Calculated properties

When Sr₂ZrTiO₆ (space group P4/mbm, #127) is calculated with GGA-PBE, the density is 5.195 g/cm³, the mean distance to the nearest neighbour is 2.133 Å, the lattice constant a is 5.678 Å and the lattice constant c is 8.135 Å.
We ran GGA-PBEsol on TaNbO5 (space group P2/m) and found that its energy of formation is -2.8 eV per atom.
When Co₃MnFeSi₃ (space group P3̄1m, #162) is calculated with GGA-PBE, the volume is 12 Å³ per atom.
When C15 MgZn₂ is calculated with GGA-PBE, the volume is 16 Å³ per atom. Experiment gives MgZn2 (P63/mmc) a volume of 16.23 Å³/atom (diffraction).
We ran GGA-PBEsol on a sheet of ordered W₀.₅Mo₀.₅Te₂ and found that its lattice constant a is 3.424 Å, its lattice constant b is 6.262 Å, its mean distance to the nearest neighbour is 2.724 Å, its height between the outermost atoms is 4.138 Å, its shortest distance from W to its first shell of neighbours is 2.687 Å and its longest distance from W to its first shell of neighbours is 2.833 Å.
We ran revTPSS on Ta₆NbC₇ (space group R3̄m, #166) (external pressure of 6 GPa) and found that its density of states within about 0.4 eV of the Fermi level is 0.309 states/eV per atom.
We ran GGA-PBE on NiAgRu2 (space group P4mm) and found that its energy of formation is 0.2 eV per atom.
We ran SevenNet-0 (machine-learned potential) on Pb₂SiN₄ (space group Cc, #9) and found that its energy of formation is 0.4 eV per atom.
We ran GGA-PBEsol on tetragonal WO₃ (space group P4/nmm, #129) ((001) in-plane biaxial strain of -2%) (remark: doubtful) and found that its mean electron mass is 0.25 electron masses. As measured, unstrained WO3 (P21/c) has an electron mass of 0.9 m_e (298 K, approximate value).
When HfSSe (space group P3m1, #156) (external pressure of 2 GPa) is calculated with PBE+D3(BJ), the volume is 22 Å³ per atom.
We ran r²SCAN on Ta2WCN2 (space group Pm) (remark: doubtful: it includes the strain energy of another functional's geometry) and found that its energy of formation is -0.8 eV per atom.
When Cd₂MnS₃ (space group Imm2, #44) (+2.25% axial strain in the [010] direction) is calculated with LDA+U, the net moment is 0.8 μB per atom.
When PtPdSi₂ (space group Pmc2₁, #26) is calculated with DFT-LDA, the calculated band gap is 0.0 eV.
We ran GGA-PBEsol on Na2Mg2CTe (space group Pmm2) (remark: doubtful) and found that its density of states within about 0.2 eV of the Fermi level is 0.050 states/eV per atom.
We ran GGA-PBE on Hf₂GeO₆ (space group Immm, #71) and found that its density is 9.194 g/cm³, its mean distance to the nearest neighbour is 2.141 Å, its lattice constant a is 3.539 Å, its lattice constant b is 5.026 Å, its lattice constant c is 10.68 Å and its mean distance from the Ge site to its 8 nearest neighbours is 2.131 Å.
When Zn₆SeTe₅ (space group P3̄m1, #164) is calculated with HSE, the calculated band gap is 0.0 eV.
When ordered InAs₀.₇₅P₀.₂₅ (space group P4̄3m, #215) ((001) in-plane biaxial strain of +0.8%) is calculated with GFN1-xTB (tight binding), the lowest optical phonon at the zone centre (negative if imaginary) is 19.62 cm⁻¹.
We ran GGA-PBEsol on W₄MoCAs₄ (space group P3m1, #156) and found that its lattice constant a is 3.182 Å, its lattice constant c is 16.71 Å, its density is 12.96 g/cm³ and its mean distance to the nearest neighbour is 2.454 Å.
We ran PBE+U on MnNi₂O₄ (space group Fd3̄m, #227) and found that its largest spin moment on one atom is 3.960 μB.
We ran GGA-PBE on AlBNP (space group P3m1, #156) and found that its elastic constant C33 is 380.3 GPa, its elastic constant C44 is 83.15 GPa, its Poisson's ratio (Hill average) is 0.207, its longitudinal speed of sound in a polycrystal is 10.39 km/s, its transverse speed of sound in a polycrystal is 6.319 km/s and its elastic Debye temperature is 917.7 K.
We ran SevenNet-0+D3(BJ) (machine-learned potential) on BaLa₂ZrO₆ (space group P2₁/c, #14) and found that its energy of formation is -3.3 eV per atom.
We ran GGA-PBEsol on Sr₂HfTiO₆ (space group I4/m, #87) and found that its energy of formation is -3.4 eV per atom.
We ran DFT-LDA on Ag₅Ti₂F₁₃ (space group C2/m, #12) and found that its mean electron mass is 0.81 electron masses.
We ran GGA-PBE on VMnC (space group I-4m2) (remark: doubtful: it includes the strain energy of another functional's geometry) and found that its energy of formation is -0.2 eV per atom.